Calculated properties

compound	symmetry	functional	remark	result	measured
trippkeite (CuAs2O4)	-	rVV10	in its own antiferromagnetic order	net magnetic moment 0.00 μB per atom	saturation moment per atom 0.15 μB (tetragonal trippkeite (schafarzikite type), 1.85 K, SQUID magnetization)
K3SmAs2S8	C2/c	revTPSS	-	volume 28.9 Å³ per atom	volume 27.49 Å³/atom (220 K, diffraction)
rock-salt EuSe	Fm-3m	revPBE+D3	the same as its TO mode, since it is a metal in this method	LO phonon at Γ 151 cm⁻¹	zone-centre LO phonon 189 cm⁻¹ (cubic, 2 K, IR measurement)
DyFeO3 orthoferrite	-	BLYP	of the electrons alone, at long wavelengths	refractive index 3.45; birefringence 0.206	size of the birefringence 0.034 (orthorhombic perovskite, at 633 nm)
yttrium iron garnet (Y3Fe5O12)	-	vdW-DF2	-	lattice constant a 12.620 Å	a = 12.376 Å
AlB2-type MgB2	P6/mmm	r2SCAN0	-	bulk modulus 155 GPa	bulk modulus 155 GPa (hexagonal MgB2 (AlB2 type), powder, 300 K, synchrotron x-ray diffraction in diamond anvil cell)
anglesite (PbSO4)	Pnma	B3LYP	-	volume 14.4 Å³ per atom	-
bcc Fe	-	vdW-DF-cx	-	lattice constant a 2.795 Å	a = 2.86 Å (α, bcc, 293 K)